DFT results

A (10-11) slab of NiFe4 in R-3m (4.2 Å film) was studied in PBEsol+DMFT, where its largest lasting magnetic moment of any d shell in the paramagnetic regime equals 2.628 μB and its largest instantaneous d-electron local moment equals 2.808 μB.

The Zr_Mo defect in beta-molybdenum diboride (1 in 8) was studied in DFT (r2SCAN), where its cell parameter a equals 3.026 angstrom, its c equals 21.19 angstrom, its ⟨d⟩ from the doped site to its 10 NNs equals 2.408 angstrom and its ΔV/V (per-atom volumes) equals 2.397 %.

The (001) surface of IrRh2 in I41/amd (17.1 Å film) was studied in DFT (r2SCAN), where its density of states within about 0.2 eV of the Fermi energy equals 1.281 states/eV per atom.

A (110) slab of WNbTa4 in P4/mmm (9.2 Å film) was studied in DFT-PBEsol, where its surface energy equals 2.68 J/m2.

Within rev-vdW-DF2, In substituting for Pb (5-fold site) in Pb3CdS4 in Imm2 (1 in 9) (remark: doubtful: it includes the strain energy of another functional's geometry) is found to have a substitution energy of 0.48 eV.

Within DFT-PBEsol, the Fe_Ge defect in alpha-quartz germanium dioxide (1 in 9) is found to have a net spin magnetisation per cell of 4 μB and a highest spin moment of any atom of 2.856 μB.

Within DFT (r2SCAN), the (001) surface of Ru2GeSi in P21 (14.3 Å film) is found to have a calculated E_g of 0.00 eV. Experiment gives bulk RuSi0.5Ge0.5 (alloy, P213) a band gap of 0.2 eV (electrical transport).

Within vdW-DF-cx, the In_Zn defect in ZnPdY in P31m (1 in 9) (remark: doubtful: it includes the strain energy of another functional's geometry) is found to have a substitution energy of -0.17 eV.